{"compound": "Ge6C", "space_group": "R3m, #160", "system": "V_{Ge}^{×} (site 2 of 12), 42-atom cell", "method": "GFN1-xTB (tight binding)", "remark": "doubtful: this method may have relaxed the cell to another structure than the given one", "density of states N(E) averaged over approximately EF ± 0.4 eV [states/eV per atom]": 0.277}
{"compound": "Mn2Ga3", "space_group": "P4/m, #83", "method": "GGA-PBEsol", "density of states N(E) averaged over approximately EF ± 0.2 eV [states/eV per atom]": 0.516, "near-EF spin polarization [%]": -13.39, "GH [GPa]": 62.28, "VRH Young's modulus [GPa]": 161.0, "elastic modulus C11 [GPa]": 208.1, "elastic modulus C12 [GPa]": 101.0}
{"compound": "Ag2ZnAsS4", "space_group": "I-4", "method": "GGA-PBEsol", "density of states N(E) averaged over approximately EF ± 0.4 eV [states/eV per atom]": 0.302}
{"compound": "Cs2Ga2As2O", "space_group": "C2/m", "method": "OFR2", "calculated band gap Eg [eV]": 1.1}
{"compound": "Sn2PtS6", "space_group": "R-3, #148", "system": "isolated sheet, 1 layer", "method": "sX-LDA", "calculated band gap Eg [eV]": 2.6}
{"compound": "Ga2MnWO8", "space_group": "Cmmm", "method": "MACE-MPA-0 (machine-learned potential)", "bulk modulus B [GPa]": 164}
{"compound": "Sc6ZnBi2(10-10) surface", "space_group": "P-62m, #189", "system": "20.2 Å film", "method": "BEEF-vdW", "work function φ [eV]": 3.6}
{"compound": "MnFeB3(001) surface", "space_group": "Cmcm, #63", "system": "5.9 Å film", "method": "HSE", "remark": "doubtful: it includes the strain energy of another functional's geometry", "surface formation energy [J m⁻²]": 2.6}
{"compound": "Mg4PtPdGe2", "space_group": "P-6m2, #187", "method": "PET-MAD-S 1.6 (machine-learned potential)", "GH [GPa]": 41.90, "VRH Young's modulus [GPa]": 106.2, "elastic modulus C11 [GPa]": 152.9, "elastic modulus C12 [GPa]": 74.97, "elastic modulus C13 [GPa]": 32.32, "elastic modulus C33 [GPa]": 119.0}
{"compound": "Heusler NbCo2Al", "method": "BEEF-vdW", "density of states N(E) averaged over approximately EF ± 0.4 eV [states/eV per atom]": 0.397, "near-EF spin polarization [%]": 46.75, "highest spin moment of any atom [μ_B]": 1.043, "measured": "ordered moment = 0.67 μB (for Co)"}
{"compound": "K2AuI2Br3", "space_group": "P1, #1", "method": "r2SCAN+rVV10", "calculated band gap Eg [eV]": 1.0}
{"compound": "CaFeGe2O6", "space_group": "C2/c", "method": "PET-OMat-S (machine-learned potential)", "volume per atom [Å3/atom]": 13}